First-principles data

Mo4Se5Te3 (Pm, no. 6), -1% biaxial strain in the (001) plane by PBE+D3(BJ) -> length of lattice vector a 5.750 Å, unit-cell parameter b 3.326 Å, c lattice constant 13.29 Å, crystallographic density Dx 7.587 g cm⁻³, mean nearest-neighbour distance 2.569 Å, shortest Mo–X distance (X in the first shell) 2.519 Å
Ni3SeO6 (P21/c, no. 14) by r²SCAN -> max. atomic spin moment ms 1.660 Bohr magnetons
RhIrO4 (Cmmm, no. 65), at 16 GPa by GGA-PBE -> average DOS within approximately ±0.2 eV of the Fermi level 0.501 states/eV per atom
Ba2OTe (R-3m, no. 166) by SevenNet-0 (machine-learned potential) -> atomic volume 31.6 A^3/atom [observed: Ba2OTe (P4/nmm): volume 31.49 Å³/atom (200 K, diffraction)]
half-Heusler IrMnSb by GGA-PBEsol -> magnetic moment per atom 1.00 μB/atom [observed: saturation moment per atom 1.27 μB (C1_b half-Heusler)]
Sn2S3Se (P3m1, no. 156) by r²SCAN+rVV10 (remark: doubtful: it includes the strain energy of another functional's geometry) -> E_f -0.55 eV/atom
Mg2SnSiO6 (Cc, no. 9), on the lattice of Mg2GeSiO6 by r²SCAN -> calculated E_gap 3.05 eV
La4Sb3 (I-43d) by PET-OMAD-S (machine-learned potential) -> atomic volume 31.6 A^3/atom [observed: volume 31.89 Å³/atom (diffraction)]
Ba3ZrTi2O9 (P4mm), +1% uniaxial strain along [100] by MACE-MPA-0 (machine-learned potential) -> energy relative to the unstrained structure 0.775 meV per atom, longitudinal stress in uniaxial tension (+) or compression (−) 1.794 GPa
Ge5SiN8 (F-43m, no. 216) by GLLB-SC (remark: doubtful) -> reciprocal of the direction-averaged inverse hole effective mass 0.794 m0
LaAs2FeO6 (R3m, no. 160) by GGA-PBEsol -> magnetic moment per atom 0.50 μB/atom
Si2CGe (P-4m2) by r²SCAN -> average DOS within approximately ±0.2 eV of the Fermi level 0.116 states/eV per atom
AlSc4N5 (R-3m, no. 166) by PET-OMAD-S (machine-learned potential) -> lowest zone-center optical phonon frequency (negative if imaginary) 126.3 cm⁻¹
BiSb3S3Te3, freestanding sheet, +1.5% biaxial strain in its plane by GGA-PBE (remark: doubtful) -> electron affinity 4.41 eV
ZnSn4SeTe4 (I4mm, no. 107) by GGA-PBE -> crystallographic density Dx 6.177 g cm⁻³, mean nearest-neighbour distance 2.970 Å, length of lattice vector a 4.435 Å, c lattice constant 30.87 Å, mean Zn-site bond distance (CN = 6) 3.044 Å
HfSiN2O (P21) by r²SCAN -> lowest zone-center optical phonon frequency (negative if imaginary) 113.0 cm⁻¹
Ti4Hf2CN (P-3m1) by PET-OMat-S (machine-learned potential) -> atomic volume 15.2 A^3/atom
NbSi3C2Ge2 (Cm, no. 8) by PET-OMAD-S (machine-learned potential) -> modulus of rigidity (Hill average) 75.11 GPa, VRH-averaged elastic modulus E 190.0 GPa, Poisson's ratio (Voigt–Reuss–Hill average) 0.265, longitudinal sound velocity vl (polycrystalline) 6.823 km s⁻¹, S-wave velocity of the polycrystalline material 3.857 km s⁻¹, Debye temperature (elastic) 526.9 K
molybdenum diselenide (MoSe2), freestanding sheet, -1% biaxial strain in its plane by GGA-PBEsol -> electron affinity 3.75 eV
K5AgS3 (P-62m, no. 189), -3% biaxial strain in the (0001) plane by GGA-PBEsol -> length of lattice vector a 8.208 Å, c lattice constant 4.653 Å, crystallographic density Dx 2.444 g cm⁻³, mean nearest-neighbour distance 2.814 Å, shortest K–X distance (X in the first shell) 2.896 Å, distance from potassium to the furthest atom in its first coordination sphere 3.317 Å
WMoSe4, freestanding sheet, +2.25% uniaxial strain in its plane, at right angles to a shortest lattice vector by MACE-MPA-0 (machine-learned potential) -> energy relative to the unstrained structure 5.222 meV per atom, uniaxial stress (tension positive) 2.291 N/m
GeZrO3 (Amm2, no. 38) by SevenNet-0 (machine-learned potential) -> E_f -2.34 eV/atom
rock-salt indium nitride by r²SCAN -> calculated smallest valence-to-conduction band gap at the same k-point 1.249 eV [observed: InN (P63mc): band gap 0.71 eV (10 K)]
BaAl2B2O7 (R32, no. 155), -3% biaxial strain in the (0001) plane by HSE06@PBE -> calculated E_gap 6.36 eV [observed: unstrained BaAl2B2O7 (R32): optical gap 6.19 eV]
K3NaCr2O8 (P-3m1, no. 164) by DFT-LDA -> calculated smallest valence-to-conduction band gap at the same k-point 2.921 eV
Pd5CdSe (P4/mmm) by GGA-PBEsol -> E_f -0.30 eV/atom
Na2Cl3 (R-3c, no. 167) by r²SCAN -> average DOS within approximately ±0.2 eV of the Fermi level 1.110 states/eV per atom
Ba2LaTaO6 (R-3, no. 148) by GGA-PBE -> length of lattice vector a 6.186 Å, c lattice constant 14.89 Å, crystallographic density Dx 6.968 g cm⁻³, mean nearest-neighbour distance 2.196 Å, shortest Ta–X distance (X in the first shell) 2.018 Å, distance from tantalum to the furthest atom in its first coordination sphere 2.018 Å
HfZrTi2W8 (P3m1, no. 156), +1.2% biaxial strain in the (0001) plane by GGA-PBE -> strain component in the direction normal to (0001) -1.049 %
Ba2SrTi3O9 (Amm2, no. 38) by GGA-PBEsol -> length of lattice vector a 3.935 Å, unit-cell parameter b 5.607 Å, c lattice constant 16.84 Å, crystallographic density Dx 5.808 g cm⁻³, mean nearest-neighbour distance 2.070 Å, shortest O–X distance (X in the first shell) 1.875 Å
CoPd2Si6 (P-3m1, no. 164) by SevenNet-l3i5 (machine-learned potential) (remark: doubtful: it relaxed to a cell whose proportions differ from the given one's by over 8%) -> E_f -0.32 eV/atom
HfZrN2 (Pmmn, no. 59) by GGA-PBE (remark: doubtful: it includes the strain energy of another functional's geometry) -> energy relative to the ordered P-6m2 structure -3.449 meV per atom